tin(IV) sulfide (SnS$_{2}$) (Fd$\bar{3}$m, cubic), (111)-oriented surface by r2SCAN+rVV10 => semilocal ionisation energy 6.40 eV, semilocal electron affinity 4.94 eV; vs lab value: SnS2 (P-3m1): ionisation energy = 6.44 eV (single crystal, 300 K, slight surface contamination, possible band bending, XPS), electron affinity = 4.16 eV (single crystal, 300 K, slight surface contamination, possible band bending, XPS and IPES)
(10$\bar{1}$4) ThLaN$_{2}$ surface (R$\bar{3}$m, rhombohedral) by GGA-PBE => work function 1.7 eV
dimerized H$_{2}$N–Si(NH)–Si–PH$_{2}$ surface strained by +2% by VASP (PBE, initial state) => Si 2p shift of the right atom 0.08 eV
delafossite copper scandium oxide (R$\bar{3}$m, rhombohedral) by r²SCAN => volume 13 Å³/atom; vs lab value: volume = 12.75 Å³/atom (diffraction)
TiLi$_{2}$Cs$_{2}$O$_{4}$ (Ibam, orthorhombic) by r²SCAN => net magnetic moment 0.0 μB/atom
potassium trichlorocadmate (KCdCl$_{3}$) (Pnma, orthorhombic), substitutional S impurity at the Cl site by the study of a defect (r2SCAN+rVV10, against HSE06's band edges) => defect's formation energy in mid-gap, under the growth that favours it 0.81 eV
Sn$_{3}$NiBa (I4mm, tetragonal) by r2SCAN+rVV10 => net magnetic moment 0.0 μB/atom
(111)-oriented silicon with 66.7% P and 33.3% Cl surface coverage at +1.2% strain by VASP (PBE) (remark: counted from the hydrogen-terminated face) => added surface stress 3.44 N/m
BaAsO$_{2}$I (Cmcm, orthorhombic) by r2SCAN+rVV10 => formation energy -1.9 eV/atom
TlAsO$_{3}$ (Pbcm, orthorhombic) by r2SCAN+rVV10 => density 6.87 g/cm³, energy above competing phases 51 meV/atom, cohesive energy 4.03 eV/atom
RhZrGe (Pnma, orthorhombic), O interstitial by r²SCAN => binding energy of one added O atom 2.12 eV, volume that one added O atom takes up 6.9 Å³, change of the cell's net moment with one O atom added 0.00 μB
homoepitaxial growth of Rh on Rh(100) at 520 K with a flux of 60 ML s⁻¹ by VASP (PBE) => terrace barrier 0.800 eV, descent barrier 1.03 eV, log10 of the islands per cm² 13.32, seed left bare at 1 ML 27.0 %, atoms swapped into the seed 0.0 %